Simulation summary

pyrite-type stannic oxide (space group Pa-3, no. 205); MGGAC; calculated widest band gap in the vicinity of the Fermi level 2.100 eV; calculated HOMO-LUMO gap 2.100 eV; vs experimental value: SnO2 (P42/mnm): band gap = 3.6 eV (bulk)
SSeW (space group Pnnm, no. 58); r²SCAN+rVV10; calculated widest band gap in the vicinity of the Fermi level 1.070 eV; calculated HOMO-LUMO gap 1.070 eV; vs experimental value: SSeW (P3m1): optical gap = 1.84 eV (film, 1 layer, photoluminescence band centre)
Sb2Se2Te (space group R-3m, no. 166), tungsten-on-antimony substitution (W(Sb)), substitution level 1/14; HSE06; calculated widest band gap in the vicinity of the Fermi level 0.453 eV; calculated HOMO-LUMO gap 0.453 eV; total magnetic moment per cell 3 Bohr magnetons; largest atomic spin magnetic moment 2.022 Bohr magnetons
Mo3Se6Te2W (space group Cm, no. 8), phosphorus-on-selenium substitution (P(Se)) (site 6 of 6), substitution level 1/12; HSE06+D3(BJ); calculated widest band gap in the vicinity of the Fermi level 0.380 eV; calculated HOMO-LUMO gap 0.000 eV
LiNbO3-type MgTiO3 (space group R3c), In substituting for Ti, 1 in 8; HSE06; calculated widest band gap in the vicinity of the Fermi level 4.360 eV; calculated HOMO-LUMO gap 0.000 eV; total magnetic moment per cell 1 Bohr magnetons; largest atomic spin magnetic moment 0.175 Bohr magnetons; vs experimental value: undoped MgTiO3 (R-3): band gap = 3.7 eV (298 K)
MgZnSiO4 (space group Cm); r²SCAN+rVV10; calculated widest band gap in the vicinity of the Fermi level 2.976 eV; calculated HOMO-LUMO gap 2.976 eV
Hg2Zn2S3Se (space group Pm), Cl substituting for S (site 2 of 3), 1 in 12; HSE06; calculated widest band gap in the vicinity of the Fermi level 1.147 eV; calculated HOMO-LUMO gap 0.000 eV
silicon dioxide (SiO2) (space group P1, no. 1), niobium-on-silicon substitution (Nb(Si)) (site 2 of 4), 12.5% Nb-doped; LDA; calculated widest band gap in the vicinity of the Fermi level 4.122 eV; calculated HOMO-LUMO gap 0.605 eV; vs experimental value: undoped SiO2 (phase not stated): band gap = 9.0 eV (300 K)
La2ZnO4 (space group P-1), Se substituting for O (site 4 of 4), 1 in 16; RS-DDH; calculated widest band gap in the vicinity of the Fermi level 4.790 eV; calculated HOMO-LUMO gap 4.790 eV
CrF7Na2Ni (space group Imma, no. 74), neutral fluorine vacancy (V(F)) (next to 1 Cr), supercell of 44 atoms; DD-RSH-CAM (remark: not the ground state); calculated widest band gap in the vicinity of the Fermi level 6.630 eV; calculated HOMO-LUMO gap 6.630 eV; total magnetic moment per cell 21 Bohr magnetons; largest atomic spin magnetic moment 3.313 Bohr magnetons
CaMg2S3 (space group P-3m1, no. 164); r²SCAN+D3(BJ); calculated widest band gap in the vicinity of the Fermi level 3.299 eV; calculated HOMO-LUMO gap 3.299 eV
MgCdZnO3 (space group P2/m), neutral Zn vacancy (site 1 of 2), 24-atom cell; HSE06 (remark: doubtful: the run may have ended in a false, metastable or unconverged electronic or spin state); calculated widest band gap in the vicinity of the Fermi level 2.206 eV; calculated HOMO-LUMO gap 0.000 eV
thortveitite-type scandium pyrogermanate, copper-on-germanium substitution (Cu(Ge)), 25% Cu-doped; HSE06; calculated widest band gap in the vicinity of the Fermi level 3.881 eV; calculated HOMO-LUMO gap 1.743 eV; total magnetic moment per cell 3 Bohr magnetons; largest atomic spin magnetic moment 1.133 Bohr magnetons
As2HgO7Sr (space group P-1, no. 2), sulfur-on-oxygen substitution (S(O)) (site 3 of 7), 3.57% S-doped; HSE06; calculated widest band gap in the vicinity of the Fermi level 2.752 eV; calculated HOMO-LUMO gap 2.752 eV
Na3FeF6 (space group P21/c); LDA+U; calculated widest band gap in the vicinity of the Fermi level 3.056 eV; calculated HOMO-LUMO gap 3.056 eV
stannite Ag2CdGeSe4 (space group I-42m, no. 121), gold-on-silver substitution (Au(Ag)), substitution level 1/10; HSE06; calculated widest band gap in the vicinity of the Fermi level 0.863 eV; calculated HOMO-LUMO gap 0.863 eV